Mo3Fe [Pm-3n] by r2SCAN+rVV10 => volume 14.6 Å³/atom
La6Co2Mn [P-31m] by HSE => volume 31.0 Å³/atom
orthorhombic TiNb₅Ga₂C₂ [Amm2, No. 38] by MACE-MPA-0 (machine-learned potential) => volume 14.6 Å³/atom
tetragonal TiRhAgAl [I-4m2, No. 119] by LDA => volume 14.6 Å³/atom
monoclinic Ti₃ZrS₃Se₅ [Cm, No. 8] by rev-vdW-DF2 => volume 21.4 Å³/atom
cubic Hf₄BP₃ [Pm-3m, No. 221], external pressure of 4.5 GPa by MS1 => volume 16.4 Å³/atom
monoclinic LaSc₃As₄Te₄ [Pm, No. 6] by HSE => volume 23.8 Å³/atom
orthorhombic Cs₄AuH₃ [Pmm2, No. 25] by HSE => volume 38.5 Å³/atom
rhombohedral Zn₂In₃MnS₈ [R-3m, No. 166] by r²SCAN => volume 20.8 Å³/atom
rhombohedral HfZrAl₂N₄ [R3m, No. 160] by r²SCAN => volume 10.2 Å³/atom
monoclinic Cs₂AsGeH [P2₁/m, No. 11] by rev-vdW-DF2 => volume 31.2 Å³/atom
C4H6N6O3 [C2/c], -1.2% biaxial strain in the (001) plane by rVV10 => volume 9.4 Å³/atom [expt.: unstrained C4H6N6O3 (C2/c): volume 9.76 Å³/atom (100 K, diffraction)]
monoclinic RuPd₃Ge₄ [Pm, No. 6], biaxially strained by +2% in the (001) plane by r²SCAN => volume 16.0 Å³/atom
hcp argon by r2SCAN+D4 => volume 37.6 Å³/atom
hexagonal TiMnInC [P6₃mc, No. 186] by HSE03 => volume 15.0 Å³/atom
tetragonal Si₂ZrGeO₈ [I-42m, No. 121] by GGA-PBEsol => volume 9.6 Å³/atom